First-principles data

## cubic Zn2PbO4 [Fd-3m, cubic]
HSE06 results
theoretical minimum vertical band gap: 1.098 eV

## Ba2AlTaO6 [Fm-3m]
GW (G₀W₀@r2SCAN) results
theoretical minimum vertical band gap: 5.461 eV

## orthorhombic ordered Mg0.25Zn0.75Se [Pmm2, orthorhombic]
PBEsol+U results
theoretical minimum vertical band gap: 1.747 eV

## GaAl4Sb3As2 [R3m]
r2SCAN results
theoretical minimum vertical band gap: 0.249 eV

## trigonal caesium hexafluorohafnate [P-3m1, trigonal]
DD-r2SCANH results
theoretical minimum vertical band gap: 12.73 eV

## rhombohedral CsBrF2 [R-3m, rhombohedral], +1.5% biaxial strain in (0001), no Poisson relaxation
HSE06 results
theoretical minimum vertical band gap: 4.902 eV

## orthorhombic iodine(V) fluoride [Cmc21, orthorhombic]
TASK results
theoretical minimum vertical band gap: 6.244 eV

## rhombohedral barium metastannate [R-3c, rhombohedral]
DSH results
theoretical minimum vertical band gap: 3.879 eV
experiment: BaSnO3 (cubic perovskite, Pm-3m): smallest direct gap = 3.57 eV (single crystal, 300 K, STEM-EELS)

## tetragonal KCs2BP2 [I4/mmm, tetragonal]
HSE06 results
theoretical minimum vertical band gap: 1.668 eV

## monoclinic ordered Mg0.25Cd0.5Zn0.25S [Pm, monoclinic]
r2SCAN+D4 results
theoretical minimum vertical band gap: 2.253 eV

## MgBi2O6 [P42/mnm]
BEEF-vdW results
remark: doubtful: the k-points may have missed a band edge, or a crossing of bands
theoretical minimum vertical band gap: 0.489 eV
experiment: band gap = 1.66 eV (trirutile, powder, UV-Vis diffuse reflectance)

## tetragonal Ba3TiSe5 [I4/mcm, tetragonal], same cell size and shape as Ba3SiSe5
M06-2X results
theoretical minimum vertical band gap: 3.865 eV

## tetragonal niobium(III) nitride [I41md, tetragonal]
r2SCAN results
theoretical minimum vertical band gap: 0.842 eV

## trigonal Ge2Y2S5 [P-3m1, trigonal], same cell size and shape as Ge2Bi2S5
LDA (VWN) results
theoretical minimum vertical band gap: 0.908 eV

## rhombohedral CsInBr2 [R-3m, rhombohedral], +2.25% biaxial strain in (0001), no Poisson relaxation
B1WC results
theoretical minimum vertical band gap: 3.797 eV
strain energy: 3.754 meV atom⁻¹
average in-plane normal stress (+ tensile, − compressive): 0.704 GPa

## orthorhombic BaScLiSSe2 [Cmcm, orthorhombic]
r2SCAN+D3(BJ)-ATM results
theoretical minimum vertical band gap: 1.873 eV

## trigonal Sc5YO9 [P3m1, trigonal]
DD-r2SCANH results
theoretical minimum vertical band gap: 6.381 eV

## trigonal Al3NPAs [P3m1, trigonal], +1% (11-20) biaxial strain
HSE12 results
theoretical minimum vertical band gap: 0.359 eV
strain energy: 2.665 meV atom⁻¹
average in-plane normal stress (+ tensile, − compressive): 2.323 GPa

## In2GaP2Sb [I-4m2], at 2 GPa
evGW0@r2SCAN results
theoretical minimum vertical band gap: 1.031 eV

## monoclinic ScAsSe3 [P21/m, monoclinic]
r2SCAN0 results
theoretical minimum vertical band gap: 2.022 eV

## rhombohedral Li3MoO3F3 [R3, rhombohedral], +2% (0001) biaxial strain
HSE06 results
theoretical minimum vertical band gap: 5.709 eV

## PbTi2O5 [Pmmn]
r2SCAN results
theoretical minimum vertical band gap: 2.917 eV

## Sr2CdSe2F2 [P-4m2]
HSE06 results
theoretical minimum vertical band gap: 2.947 eV

## monoclinic silver metaantimonate [C2/m, monoclinic]
GW (G₀W₀@HSE06) results
theoretical minimum vertical band gap: 2.352 eV
experiment: AgSbO3 (Fd-3m): band gap = 2.3 eV (powder, spectroscopic ellipsometry)